First-principles data

| crystal | space group | theory | result | experiment |
|---|---|---|---|---|
| alpha-CoO₄S | - | hybrid DFT (HSE06) | theoretical smallest direct gap 4.85 eV | - |
| Sr6YRh(BO3)6 | R-3 | hybrid DFT (HSE06) | theoretical smallest direct gap 4.51 eV; theoretical density 4.50 g cm⁻³; signed distance to the hull of all other phases (positive above) -10 meV/atom | - |
| monoclinic S₂Sc₂Se | No. 12 | hybrid DFT (HSE06) | theoretical smallest direct gap 2.28 eV | - |
| monoclinic BePSbSi | No. 9 | hybrid DFT (HSE06) | theoretical smallest direct gap 1.37 eV | - |
| orthorhombic AsSbSe₃ | No. 62 | r2SCANh | theoretical smallest direct gap 1.14 eV; theoretical band gap including spin-orbit coupling 1.04 eV; theoretical density 5.27 g cm⁻³; signed distance to the hull of all other phases (positive above) 38 meV/atom | - |
| CdAl4As4Se | R3m | hybrid DFT (HSE06) | theoretical smallest direct gap 2.42 eV | - |
| tetragonal AlLiTe₂ | No. 122 | hybrid DFT (HSE06) | theoretical smallest direct gap 3.12 eV; theoretical density 4.00 g cm⁻³; signed distance to the hull of all other phases (positive above) -54 meV/atom | - |
| orthorhombic CdMg₂O₃ | No. 36 | hybrid DFT (HSE06) | theoretical smallest direct gap 3.55 eV; theoretical band gap including spin-orbit coupling 3.41 eV; theoretical density 4.42 g cm⁻³; signed distance to the hull of all other phases (positive above) 62 meV/atom | - |
| rhombohedral GaPSi | No. 160 | hybrid DFT (HSE06) | theoretical smallest direct gap 2.05 eV | - |
| monoclinic CaClO₂Sb | No. 11 | hybrid DFT (HSE06) | theoretical smallest direct gap 4.90 eV | - |
| geikielite (MgO₃Ti) | No. 148 | HSE06+D3 | theoretical smallest direct gap 5.44 eV; theoretical density 4.03 g cm⁻³; signed distance to the hull of all other phases (positive above) -32 meV/atom | band gap 3.7 eV (geikielite), density 3.85 g/cm³ |
| monoclinic Bi₃InTe₆ | No. 8 | hybrid DFT (HSE06) | theoretical smallest direct gap 1.12 eV | - |
| rhombohedral GeSc₂Te₄ | No. 166 | r2SCAN+rVV10 | theoretical smallest direct gap 1.16 eV | - |
| rhombohedral FNTh | No. 166 | hybrid DFT (HSE06) | theoretical smallest direct gap 3.29 eV; theoretical band gap including spin-orbit coupling 3.26 eV | band gap 3.0 eV (approximate experimental value) |
| rhombohedral MgN₂Ti | No. 166 | r2SCANh | theoretical smallest direct gap 2.41 eV; theoretical density 4.29 g cm⁻³; signed distance to the hull of all other phases (positive above) -134 meV/atom | - |
| monoclinic Ba₂H₁₀Mg₃ | No. 12 | hybrid DFT (HSE06) | theoretical smallest direct gap 4.48 eV | - |
| AgTaO3 | Pm-3m | hybrid DFT (HSE06) | theoretical smallest direct gap 3.77 eV | - |
| orthorhombic Cd₂S₃Zn | No. 44 | hybrid DFT (HSE06) | theoretical smallest direct gap 2.40 eV | - |
| monoclinic BCs₃P₂ | No. 15 | hybrid DFT (HSE06) | theoretical smallest direct gap 2.51 eV | - |
| wolframite-type ScTaO4 | P2/c | DFT (r2SCAN) | theoretical smallest direct gap 4.66 eV | - |
| tetragonal double perovskite GaO₆SbSr₂ | - | hybrid DFT (HSE06) | theoretical smallest direct gap 3.34 eV | - |
| Li2Ti6O13 | C2/m | DFT (r2SCAN) | theoretical smallest direct gap 3.43 eV | band gap 3.52 eV (powder) |
| tetragonal Ga₄Sb₂SeSn | No. 121 | hybrid DFT (HSE06) | theoretical smallest direct gap 0.58 eV | - |
| CaO | - | r2SCANh | theoretical smallest direct gap 5.48 eV; theoretical density 3.39 g cm⁻³; signed distance to the hull of all other phases (positive above) -973 meV/atom | smallest direct gap 6.88 eV (NaCl structure, 2 K, at X), density 3.34 g/cm³ (cubic, 298 K) |
| orthorhombic Cu₃PTe₄ | No. 31 | hybrid DFT (HSE06) | theoretical smallest direct gap 0.38 eV | - |
| monoclinic CaGeO₃ | No. 15 | hybrid DFT (HSE06) | theoretical smallest direct gap 5.07 eV | - |
| tetragonal Al₂GeS | No. 122 | hybrid DFT (HSE06) | theoretical smallest direct gap 2.13 eV; theoretical density 3.00 g cm⁻³; signed distance to the hull of all other phases (positive above) 47 meV/atom | - |
| Al4SiO8 | C2/m | hybrid DFT (HSE06) | theoretical smallest direct gap 6.73 eV | Al4SiO8 (mullite, Pbam): band gap 7.7 eV (single crystal, 2:1-mullite) |
| orthorhombic Al₂GeN₄Zn | No. 31 | hybrid DFT (HSE06) | theoretical smallest direct gap 4.46 eV | - |
| verbeekite (PdSe₂) | - | hybrid DFT (HSE06) | theoretical smallest direct gap 0.75 eV; theoretical band gap including spin-orbit coupling 0.70 eV | PdSe2 (Pbca): band gap 0.4 eV (thermal gap) |
| orthorhombic AsCu₃Se₄ | No. 31 | r2SCANh | theoretical smallest direct gap 0.23 eV; theoretical density 5.68 g cm⁻³; signed distance to the hull of all other phases (positive above) -25 meV/atom | AsCu3Se4 (I-42m): band gap 0.88 eV (298 K), density 5.61 g/cm³ |
| tetragonal BaLi₂SiTe₄ | No. 121 | hybrid DFT (HSE06) | theoretical smallest direct gap 1.41 eV; theoretical band gap including spin-orbit coupling 1.39 eV; theoretical density 4.53 g cm⁻³; signed distance to the hull of all other phases (positive above) -26 meV/atom | - |